Within PBE, cubic cobalt antimony sulfide (P213) (-1% axial strain in the [001] direction) is found to have a density of 7.130 g/cm³, a mean distance to the nearest neighbour of 2.379 Å, a shortest distance from Sb to its first shell of neighbours of 2.513 Å, a longest distance from Sb to its first shell of neighbours of 2.538 Å and a mean transverse strain of 0.161 %. In experiments on CoSbS (ullmannite type, P213), the density is 7.08 g/cm³ (298 K, high-pressure modification, X-ray density). Within PBE+D3(BJ), monoclinic W3MoS2Se6 (Pm) (+3% axial strain in the [010] direction) is found to have a lattice constant a of 5.584 Å, a lattice constant b of 3.342 Å, a lattice constant c of 12.57 Å, a density of 8.394 g/cm³, a mean distance to the nearest neighbour of 2.466 Å and a shortest distance from Mo to its first shell of neighbours of 2.402 Å. Within r2SCAN, ilmenite-type lithium niobate is found to have an energy relative to the C2/c structure of -22.80 meV/atom. La2AlGaO6 (R-3) (at 5 GPa) was studied in PBE, where its lattice constant a equals 5.455 Å, its lattice constant c equals 13.20 Å, its density equals 6.888 g/cm³, its mean distance to the nearest neighbour equals 2.018 Å, its shortest distance from Ga to its first shell of neighbours equals 1.983 Å and its longest distance from Ga to its first shell of neighbours equals 1.983 Å. monoclinic SiCl3 (C2/m) (strained +4.5% in shear between [010] and [100]) was studied in LDA (remark: without LO-TO splitting), where its top optical phonon equals 619 cm-1. Within PET-OMat-S (machine-learned potential), monoclinic RuCo5 (C2/m) ((100) biaxial strain, ε = -2%) is found to have an energy relative to the unstrained cell of 11.82 meV/atom and a mean in-plane stress, positive in tension of -8.455 GPa. Within PET-OMat-S (machine-learned potential), cubic Nb4GeC3 (P-43m) is found to have a volume of 16.6 Å³/atom. Within PET-MAD-S 1.6 (machine-learned potential), trigonal Cs2TiWCl6 (P-3m1) is found to have a volume of 26.6 Å³/atom. Within LDA, anatase-type zirconia (I41/amd) is found to have an energy of formation of -3.81 eV/atom. As measured, ZrO2 (baddeleyite, P21/c) has a formation enthalpy of -258.2 kcal/mol. Within PBE, rhombohedral GaAlSe3 (R3c) (at the lattice parameters of InAlSe3) is found to have a mean distance to the nearest neighbour of 2.642 Å and a mean distance from the Ga site to its 6 nearest neighbours of 2.703 Å. Within rev-vdW-DF2, 1T-tantalum diselenide (P-3m1) ((0001) biaxial strain, ε = -2%) is found to have a strain normal to the (0001) plane of 1.301 %. tetragonal bismuth oxybromide (P4/nmm) (+0.75% axial strain in the [100] direction) was studied in optB88-vdW, where its energy relative to the unstrained cell equals 0.227 meV/atom and its uniaxial stress, positive in tension equals 0.543 GPa. Within r2SCAN, orthorhombic MnCrF4 (Cmmm) is found to have a net moment of 0.17 μB/atom. orthorhombic Ta2Nb2VN5 (Imm2) (at 2 gigapascals) was studied in LDA, where its density of states within about 0.2 eV of the Fermi level equals 0.433 states/eV per atom. BaZnOS (Cmcm) was studied in CHGNet 0.3.0 (machine-learned potential), where its volume equals 20.2 Å³/atom. In experiments on BaZnOS (Cmcm), the volume is 19.47 Å³/atom (240 K, diffraction). Within WC, Heusler VNi2Sn is found to have a net moment of 0.16 μB/atom. trigonal Ga3AlN4 (P3m1) (under uniaxial strain of +2% in the [0001] direction, other dimensions fixed) was studied in PBE, where its calculated band gap equals 1.93 eV. Measurements on Al0.25Ga0.75N (alloy) find an optical gap of 4.2 eV (film, nanostructure, 10 K, approximate absorption edge, waveguide layer in GaN quantum dot heterostructure, photoluminescence excitation). Within r2SCAN, monoclinic InBNSb (Cm) (remark: doubtful: it includes the strain energy of another functional's geometry) is found to have an energy of formation of 0.16 eV/atom. Within PBE+U, Li4Mn3ZnO8 (C2/m) is found to have a net moment of 0.69 μB/atom. tetragonal AgCd (P4/mmm) was studied in PET-OMat-S (machine-learned potential) (remark: doubtful: it relaxed to a cell whose proportions differ from the given one's by over 8%), where its energy of formation equals -0.07 eV/atom. Experimentally, AgCd (Pm-3m) has a formation enthalpy of -18 kJ/mol. monoclinic AuInSn (Cm) ((001) biaxial strain, ε = +3%) was studied in MACE-MPA-0 (machine-learned potential), where its energy relative to the unstrained cell equals 9.849 meV/atom and its mean in-plane stress, positive in tension equals 1.951 GPa. L10 FePt (P4/mmm) (+1.6% biaxial strain in the (001) plane) was studied in MEAM (force field) (remark: without LO-TO splitting), where its top optical phonon equals 232 cm-1. Within GW (G0W0 from PBE), cubic cesium hexachloroplatinate (Fm-3m) is found to have a calculated band gap of 4.49 eV. Experimentally, it has an optical gap of 2.16 eV (powder). Within r2SCAN, rhombohedral HfTiCSi (R3m) ((0001) biaxial strain, ε = +3%) (remark: doubtful) is found to have an energy relative to the unstrained cell of 18.15 meV/atom.